With HSE06 hybrid DFT, we obtain for NaBa3VO6 (R-3c) a theoretical electronic band gap of 3.35 eV. Calculations on langasite-type La3Ga5SnO14 with HSE06 hybrid DFT yield a theoretical electronic band gap of 5.22 eV. In experiments on La3Ga5SnO14 (P321), the band gap is 4.6 eV (UV-vis absorption edge). With HSE06+D3, we obtain for AlS (R3m) a theoretical electronic band gap of 2.08 eV. Calculations on Ba4Nb4O11 (P4/mmm) with HSE06 hybrid DFT yield a theoretical electronic band gap of 0.00 eV. Calculations on CoCd3Zn4Sn8Sb16 (I-4) with HSE06 hybrid DFT yield a theoretical electronic band gap of 0.60 eV. Calculations on Hf7SiO16 (P1) with HSE06 hybrid DFT yield a theoretical electronic band gap of 6.10 eV. With HSE06+D3, we obtain for Cu2BeSiTe4 (I-42m) a theoretical electronic band gap of 0.91 eV. Calculations on MgHg7Zn24S32 (Cm) with r2SCANh yield a theoretical electronic band gap of 2.52 eV. Calculations on Mg2CdTeSe2 (Imm2) with G0W0 with spin-orbit coupling yield a theoretical electronic band gap of 2.89 eV. Calculations on Sr2CdAs2 (Cmc2_1) with HSE06+D3 yield a theoretical electronic band gap of 1.40 eV. Calculations on Zr6NiSn2 (P-62m) with r2SCAN meta-GGA yield a theoretical electronic band gap of 0.00 eV. Calculations on Al2SiS (I-42d) with an optimally tuned hybrid yield a theoretical electronic band gap of 1.89 eV.